Computed values

Calculations on CaB$_2$CrO$_6$ (#148) with PET-OMat-S (machine-learned potential) yield a softest optical mode frequency at q = 0 (negative if unstable) of 179.2 1/cm.

Calculations on B$_2$NAs (#12) (on the lattice of B2NP) with rev-vdW-DF2 yield an average nearest-neighbor distance ⟨d$_{NN}$⟩ of 1.619 angstrom and a ⟨d$_{NN}$⟩ (As site, 3-fold coordination) of 2.105 angstrom.

Calculations on ScPb$_2$TaO$_6$ (#25) (-1% uniaxial strain along [001]) with r2SCAN meta-GGA (remark: doubtful) yield a hole effective mass m$_h$* harmonically averaged over directions of 0.589 mₑ.

With PET-MAD-S 1.6 (machine-learned potential), we obtain for ordered TiSi$_{0.75}$Ge$_{0.25}$ (#10) (-1.5% uniaxial strain along [100]) an E$_{strain}$ of 1.113 meV per atom and a σ$_{uniaxial}$ (tensile > 0) of -1.524 GPa.

Calculations on a sheet of SnSc$_2$Se$_4$ with rev-vdW-DF2 yield a calculated VBM–CBM gap of 0.4 eV.

Calculations on CsCl-type CsBr with DFT (PBE) yield a volume per atom of 42 Å3/atom.

With r2SCAN meta-GGA, we obtain for monoclinic NaNiO$_2$ (-3.6% biaxial strain in the (001) plane) a unit-cell edge length a of 5.133 angstrom, a unit-cell edge length b of 2.727 angstrom, a lattice constant c of 5.617 angstrom, a theoretical density of 5.089 g/cm3, an average nearest-neighbor distance ⟨d$_{NN}$⟩ of 1.979 angstrom and a minimum first-shell distance around O of 1.878 angstrom. Measurements on NaNiO2 (C2/m) find a = 5.321, b = 2.844, c = 5.582 Å (powder diffraction, on the paper's own axes). Measurements on unstrained NaNiO2 (monoclinic low-temperature form, C2/m) find a density of 4.72 g/cm³.

With PBE+U, we obtain for PbFe$_2$SnO$_6$ (#146) a calculated lowest direct bandgap of 1.217 eV.